DFT results

r²SCAN+U predicts that Ni3Fe2GeO8 (R-3m, #166) has a volume of 10.2 Å3/atom. r²SCANh predicts that SrTa3O6 (Immm, #71) has a volume of 12.4 Å3/atom. r2SCAN predicts that LaAu3C3 (P3m1, #156) has a volume of 17.9 Å3/atom. r²SCAN+U gives CuNiCoFeO4 (P21/c, #14) a volume of 10.4 Å3/atom. r²SCAN+U predicts that BaMnNbO5 (P-1, #2) has a volume of 13.5 Å3/atom. r²SCAN+rVV10 predicts that V3Tc2MnRu2 (Fmmm) has a volume of 13.3 Å3/atom. r²SCAN+rVV10 predicts that NaSc2O2(PO4) (P-1, #2) (ISPIN = 1) has a volume of 11.4 Å3/atom. r2SCAN gives YV6W (P21/m, #11) a volume of 16.1 Å3/atom. r2SCAN predicts that CuMgO2 (C2) has a volume of 9.6 Å3/atom. r²SCAN+rVV10 predicts that SbBS3 (P213, #198) (ISPIN = 1) has a volume of 27.4 Å3/atom. r²SCAN+U+rVV10 predicts that MnGeO3(TeO3) (P3, #143) has a volume of 11.0 Å3/atom. r2SCAN predicts that LuMn2Al4 (I4/mmm, #139) has a volume of 16.2 Å3/atom. r²SCAN+U gives Fe2O(AsO4) (C2/m) a volume of 12.1 Å3/atom. r²SCAN+rVV10 predicts that MnSnS2 (Pmn21, #31) has a volume of 22.8 Å3/atom. r2SCAN predicts that Nb7C2 (C2/m) has a volume of 15.5 Å3/atom. r2SCAN gives Ca3Fe4Sn13 (Pm-3n) a volume of 23.1 Å3/atom. r2SCAN gives Ca2RuO5 (P212121, #19) a volume of 12.5 Å3/atom. r2SCAN predicts that Be3B6C2 (R-3c, #167) has a volume of 7.9 Å3/atom. r2SCAN gives ScTiPt2 (P-1, #2) a volume of 17.2 Å3/atom. Experiment gives Ge (Fd-3m) a volume of 22.63 Å³/atom (298 K, diffraction). r2SCAN predicts that Ge (R-3c, #167) has a volume of 20.8 Å3/atom. r2SCAN predicts that Ga5C4 (C2, #5) has a volume of 15.0 Å3/atom. r²SCAN+rVV10 predicts that CoAu2Te5 (P-1) has a volume of 26.9 Å3/atom. r2SCAN predicts that Ba8CuAuO8 (Cm, #8) (ISPIN = 1) has a volume of 21.9 Å3/atom. r2SCAN predicts that CuV2Se4 (Fd-3m, #227) has a volume of 20.1 Å3/atom.